CsSmCdSe3 (Cmcm, no. 63) by rev-vdW-DF2 -> E_form -1.39 eV atom⁻¹
Ni2VGa (Fm-3m) by PBE -> cell volume per atom 12.2 Å3/atom; vs observed: volume 12.23 Å³/atom (diffraction)